Task: estimate the r2SCAN+rVV10 result for a (100) slab of perovskite potassium metatantalate (remark: may be polar).
Answer: surface formation energy 1.76 J m-2

Q: What does r2SCAN meta-GGA give for the potassium tantalum selenide K4Ta2Se9 (P1, no. 1)?
A: The volume per atom is 33.0 Å³ per atom.

Task: estimate the r2SCAN meta-GGA result for a neutral Gd vacancy in GdNi3 (P3m1).
Answer: change in net spin moment caused by a single vacancy -9.22 Bohr magnetons

Task: estimate the r2SCAN meta-GGA result for intermetallic Pd9Be7Al2 (Cmmm, no. 65).
Answer: modulus of rigidity 57 GPa and tensile modulus 156 GPa

Task: estimate the r2SCAN meta-GGA result for a (21-30) slab of molybdenum osmium boride MoOsB4 (P-6m2, no. 187).
Answer: surface formation energy 3.11 J m-2

Q: What does r2SCAN meta-GGA give for Si2O(BO3)2 (R-3, no. 148)?
A: The volume per atom is 13.2 Å³ per atom.

Task: estimate the r2SCAN meta-GGA result for the (01-15) surface of YFe3 (R-3m).
Answer: surface formation energy 1.75 J m-2

Measurements on Al2O3 (Pna21) find a density of 3.72 g/cm³ (κ). Measurements on Al2O3 (phase not stated) find a cohesive energy of 3077 kJ/mol (298 K, atomisation enthalpy at 25 C, from thermochemical cycle).
Q: What does r2SCAN meta-GGA give for Al2O3 (Pna21)?
A: The calculated density is 3.77 g cm⁻³, the energy above the convex hull of competing phases is 25 meV/atom and the energy of cohesion is 6.42 eV/atom.

In the lab, Ga0.8In0.2As (alloy, F-43m) shows a band gap of 1.13 eV (film, 300 K, direct; epitaxial single crystal on (100) GaAs, n = 1e17-1e18 cm-3, electroreflectance) and a band gap of 1.13 eV (film, 300 K, direct, epitaxial single crystal on (100) GaAs, n = 1e17 to 1e18 cm-3, electroreflectance).
Task: estimate the HSE06 hybrid DFT result for the indium gallium arsenide InGa4As5 (P21, no. 4).
Answer: calculated direct gap E_g^dir 1.20 eV and calculated band gap in the presence of spin-orbit coupling 1.08 eV

Task: estimate the r2SCAN meta-GGA result for lead manganite (R-3, no. 148).
Answer: largest local moment 2.47 Bohr magnetons, saturation magnetization 0.00 T and energy advantage of parallel spin alignment over the best alternative arrangement -8.7 meV per magnetic atom

Task: estimate the r2SCAN meta-GGA result for inverse perovskite Sr3PbN.
Answer: net magnetization 0.10 Bohr magnetons per atom

Task: estimate the a learned potential, on slabs that it relaxed and DFT didn't result for intermetallic BaCuAu (P63/mmc, no. 194).
Answer: mean surface energy γ of the equilibrium morphology (slabs relaxed by ML force field, not by DFT) 0.74 J m-2, percentage area of the dominant form in the equilibrium habit, from slabs optimised with a machine-learned interatomic potential and not DFT 85 %, equilibrium morphology flatness from MLFF-optimised slabs without DFT re-optimisation 1.1, elongation of the Wulff polyhedron based on surface slabs relaxed by a machine-learned force field instead of DFT 1 and sphericity Ψ of the Wulff construction from slabs optimized with a machine-learned interatomic potential and not with DFT 0.92

In the lab, As2Te3 (C2/m) shows a volume of 28.45 Å³/atom (diffraction).
Task: estimate the r2SCAN+D4 result for As2Te3 (Pnma).
Answer: volume per atom 33.3 Å³ per atom

Task: estimate the HSE06 hybrid DFT result for tellurium pentoxide (P21, no. 4).
Answer: calculated E_g 3.22 eV

Q: What does r2SCAN meta-GGA give for LuOF (R-3m)?
A: The heat of formation is -4.13 eV/atom.

Task: estimate the r2SCAN meta-GGA result for LiCoPt2 (P4/mmm).
Answer: calculated density 14.07 g cm⁻³, energy above the convex hull of competing phases 104 meV/atom, energy of cohesion 4.74 eV/atom and DOS at E_F 0.56 per eV per atom

Q: What does r2SCAN meta-GGA give for the lanthanum tungsten oxide La2W2O9 (Pbcn, no. 60)?
A: The calculated density is 7.18 g cm⁻³, the energy above the convex hull of competing phases is 106 meV/atom and the energy of cohesion is 6.73 eV/atom.

Task: estimate the r2SCAN+rVV10 result for KLi2NbS4 (I-42m).
Answer: calculated density 2.45 g cm⁻³, energy above the convex hull of competing phases 34 meV/atom and energy of cohesion 4.25 eV/atom

Task: estimate the r2SCAN+rVV10 result for K2V2Mo2SiO12 (P212121, no. 19).
Answer: heat of formation -2.48 eV/atom

Task: estimate the r2SCAN meta-GGA result for the (001) surface of Ba12HgPt5O18 (P-1).
Answer: WF 1.92 eV

Q: What does r2SCAN+rVV10 give for the indium tin telluride InSnTe2 (R-3m, no. 166)?
A: The calculated density is 6.62 g cm⁻³, the energy above the convex hull of competing phases is 40 meV/atom, the energy of cohesion is 3.10 eV/atom and the DOS at E_F is 0.43 per eV per atom.

Task: estimate the r2SCAN+U result for nickel orthotitanate (Fd-3m, no. 227).
Answer: calculated density 5.23 g cm⁻³ and energy above the convex hull of competing phases 3 meV/atom

Task: estimate the HSE06 hybrid DFT result for the calcium lead iodide CaPbI4 (C2/m, no. 12).
Answer: calculated direct gap E_g^dir 3.54 eV

Task: estimate the r2SCAN meta-GGA result for magnesium ditantalate (P42/mnm, no. 136).
Answer: calculated density 7.81 g cm⁻³, energy above the convex hull of competing phases 6 meV/atom and energy of cohesion 6.99 eV/atom